Computed values

AlO in Immm, #71 was studied in r2SCAN, where its lattice constant a equals 3.255 Å, its lattice constant b equals 3.711 Å, its lattice constant c equals 8.303 Å, its density equals 2.846 g/cm³, its mean distance to the nearest neighbour equals 1.888 Å and its mean distance from Al to its 4 nearest neighbours equals 1.919 Å.
Within r2SCAN, CuGaC$_4$N$_4$ in P-43m, #215 (+1.5% axial strain in the [111] direction) is found to have a lattice constant a of 5.813 Å, a density of 2.007 g/cm³, a mean distance to the nearest neighbour of 1.311 Å, a shortest distance from Cu to its first shell of neighbours of 1.924 Å, a longest distance from Cu to its first shell of neighbours of 1.929 Å and a mean transverse strain of -0.704 %. Measurements on unstrained CuGaC4N4 (P-43m) find a = 5.729 Å (X-ray powder diffraction).
Pb$_3$CdTe$_4$ in Pmmm, #47 ((001) biaxial strain, ε = +2%) was studied in r2SCAN, where its lattice constant a equals 4.618 Å, its lattice constant b equals 6.605 Å, its lattice constant c equals 8.942 Å, its density equals 7.576 g/cm³, its mean distance to the nearest neighbour equals 3.178 Å and its shortest distance from Cd to its first shell of neighbours equals 3.104 Å.
YRhC$_2$ in Amm2, #38 (+2% axial strain in the [010] direction) was studied in r2SCAN, where its lattice constant a equals 3.513 Å, its lattice constant b equals 4.759 Å, its lattice constant c equals 6.413 Å, its density equals 6.686 g/cm³, its mean distance to the nearest neighbour equals 1.876 Å and its shortest distance from Rh to its first shell of neighbours equals 2.076 Å.
RuCuZn$_2$ in Fm-3m, #225 was studied in r2SCAN, where its lattice constant a equals 5.904 Å, its density equals 9.531 g/cm³ and its mean distance to the nearest neighbour equals 2.557 Å.
Cd$_3$Zn$_2$Se$_4$Te in Cm, #8 (pressurized to 2 GPa) was studied in HSE06, where its lattice constant a equals 21.87 Å, its lattice constant b equals 4.223 Å, its lattice constant c equals 6.009 Å, its density equals 5.670 g/cm³, its mean distance to the nearest neighbour equals 2.523 Å and its shortest distance from Se to its first shell of neighbours equals 2.449 Å.
HfZr$_3$Nb$_2$N$_6$ in P-6m2, #187 was studied in r2SCAN, where its lattice constant a equals 3.097 Å, its lattice constant c equals 16.58 Å, its density equals 8.707 g/cm³ and its mean distance to the nearest neighbour equals 2.242 Å.
Within r2SCAN, Cs2PbCl2At2 in I4/mmm is found to have a lattice constant a of 5.732 Å, a lattice constant c of 19.48 Å, a density of 5.003 g/cm³, a mean distance to the nearest neighbour of 3.247 Å, a shortest distance from At to its first shell of neighbours of 3.291 Å and a longest distance from At to its first shell of neighbours of 3.291 Å.